First-principles data

| Compound | Symmetry | System | Method | Result | measured |
|---|---|---|---|---|---|
| hexagonal VMoN2 | P-6m2, No. 187 | biaxially strained by +2% in the (0001) plane | DFT (LDA) | density of states within about 0.2 eV of the Fermi level 0.558 states/eV per atom; energy relative to the unstrained cell 16.08 meV/atom; mean in-plane stress, positive in tension 13.45 GPa | - |
| α-NiS | P63/mmc, No. 194 | biaxially strained by +3.6% in the (0001) plane | DFT (LDA) | volume 12.8 Å³/atom | unstrained NiS (P63/mmc): volume = 13.71 Å³/atom (300 K, diffraction) |